{"formula": "PdRu₃Ti₈", "sg": "P4/mmm", "xc": "r2SCAN", "theoretical band gap [eV]": 0.00}
{"formula": "Cs2PbHgCl6", "sg": "I4/mmm", "xc": "r2SCAN0", "theoretical band gap [eV]": 3.12}
{"formula": "arsenic trifluoride", "sg": "P6₃/mmc", "xc": "HSE06", "density [g/cm³]": 5.188, "mean distance to the nearest neighbour [Å]": 2.079, "lattice constant a [Å]": 3.892, "lattice constant c [Å]": 6.437, "mean distance from the As site to its 11 nearest neighbours [Å]": 2.369}
{"formula": "Pt₅SbSc", "sg": "P4/mmm", "xc": "HSE06", "density of states within about 0.2 eV of the Fermi level [states/eV per atom]": 0.088}
{"formula": "V", "sg": "Im-3m", "xc": "HISS", "theoretical band gap [eV]": 0.00, "lab value": "band gap 0 eV (a metal, no gap)"}
{"formula": "ZrTaV4", "sg": "I212121", "xc": "HSE06", "remark": "doubtful: it includes the strain energy of another functional's geometry", "formation energy [eV/atom]": -0.01}
{"formula": "Cu₄TiYZr₆", "sg": "I4mm", "xc": "HSE06", "formation energy [eV/atom]": -0.07}
{"formula": "ScAlO3", "sg": "P21/m", "xc": "HSE06", "elastic Debye temperature [K]": 710.8}
{"formula": "Al₃Co₂Fe₂Si", "sg": "P4/mmm", "case": "ordered P4/mmm structure with 8% unlike-atom pairs", "xc": "PBEsol+DMFT", "largest lasting moment of a d shell in the paramagnet [μB]": 0.434, "largest instantaneous moment of a d shell [μB]": 1.663, "mass enhancement of the quasiparticles": 1.489}
{"formula": "FeGaRu₂", "sg": "Fm-3m", "case": "at 6 gigapascals", "xc": "LAK", "net magnetic moment [μB/atom]": 1.08}
{"formula": "L10 CoPt", "sg": "P4/mmm", "xc": "PBEsol", "net magnetic moment [μB/atom]": 1.10, "lab value": "net moment 1.2 μB/atom"}
{"formula": "MgZnSiAl2", "sg": "I4mm", "xc": "r2SCAN+D4", "density of states within about 0.2 eV of the Fermi level [states/eV per atom]": 0.289}
{"formula": "BeCd5S4Te2", "sg": "P3m1", "xc": "HSEsol", "theoretical smallest direct gap [eV]": 0.549}
{"formula": "Sn2Ge3Se5", "sg": "Immm", "xc": "vdW-DF2", "volume [Å³/atom]": 28.0}
{"formula": "AuCuInPd", "sg": "Pmmm", "xc": "PBEsol+SOC", "density of states within about 0.2 eV of the Fermi level [states/eV per atom]": 0.374}
{"formula": "hexagonal delafossite CuO₂Sc", "case": "uniaxial strain ε = -0.75% along [0001]", "xc": "GLLB-SC", "theoretical smallest direct gap [eV]": 4.796, "lab value": "unstrained CuO2Sc (3-layer polytype, R-3m): optical gap 3.88 eV (powder, UV-vis absorption spectra)"}
{"formula": "Be₃Hg₂S₄Se", "sg": "I-4m2", "xc": "PBEsol", "elastic constant C13 [GPa]": 62.79, "elastic constant C33 [GPa]": 122.3, "elastic constant C44 [GPa]": 44.28, "Poisson's ratio (Hill average)": 0.302, "longitudinal speed of sound in a polycrystal [km/s]": 4.675, "transverse speed of sound in a polycrystal [km/s]": 2.489}
{"formula": "C6H6B2F2O4", "sg": "P-1", "xc": "r2SCAN+D3(BJ)", "mean electron effective mass [m_e]": 1.17}
{"formula": "Ga₂In", "sg": "I4/mmm", "case": "+3% (001) biaxial strain", "xc": "r2SCAN+SOC", "remark": "doubtful: the k-mesh, or the interpolation on it, may be too coarse", "volume [Å³/atom]": 21.6}
{"formula": "PtPdSi2", "sg": "P21/m", "xc": "r2SCAN", "volume [Å³/atom]": 15.0}
{"formula": "ilmenite-type zinc metastannate", "case": "under uniaxial strain of -3% in the [0001] direction, other dimensions fixed", "xc": "PBEsol", "hole mass (harmonic mean over directions) [m_e]": 2.685, "energy relative to the unstrained cell [meV/atom]": 7.447, "uniaxial stress, positive in tension [GPa]": -6.734}
{"formula": "Ba₃CdGa₃Sr₃Zn₂", "sg": "Imm2", "xc": "AM05", "density of states within about 0.4 eV of the Fermi level [states/eV per atom]": 0.704}
{"formula": "potassium hexachlorocadmate", "sg": "R-3c", "case": "+3% (0001) biaxial strain", "xc": "r2SCAN", "volume [Å³/atom]": 29.9, "lab value": "unstrained K4CdCl6 (R-3c): volume 27.64 Å³/atom (diffraction)"}
{"formula": "sodium thioarsenate", "sg": "I-42m", "xc": "TASK", "hole mass (harmonic mean over directions) [m_e]": 2.426}